[DFT-PBEsol] Si₇C (I4̄2m), external pressure of 5 GPa: computed bandgap energy = 0.19 eV
[DFT-PBEsol] SrAl₄O₇ (strontium dialuminate) (C2/c): volume = 13.1 Å³/atom; vs experimental value: volume = 13.03 Å³/atom (diffraction)
[PET-MAD-S 1.6 (machine-learned potential)] perovskite potassium magnesium trifluoride, sheared by +2.25% between the [001] and [110] axes: average lattice thermal conductivity at room temperature = 7.787 W/(m·K), lattice thermal conductivity (κxx + κyy + κzz)/3 at room temperature with one isotope per element = 7.861 W/(m·K); vs experimental value: unstrained KMgF3 (Pm-3m): thermal conductivity = 10 W/(m K) (295 K)
[DFT-PBEsol] BaY₂S₂Se₂ (Cccm): volume = 30.5 Å³/atom